Calculated properties

Crystal  Space group  Functional  Mean atomic volume [Å³ per atom]  expt.
C14H10N2OS  Pc  r²SCAN+rVV10  10.1  -
ZnSiO3  Ibam  r²SCAN  12.3  ZnSiO3 (C2/c): volume = 11.05 Å³/atom (diffraction)
tetragonal Sr2Ni4AlGe3  P-4m2  r²SCAN  17.3  -
tetragonal La2RhAgBi4  P-4m2  r²SCAN+rVV10  27.3  -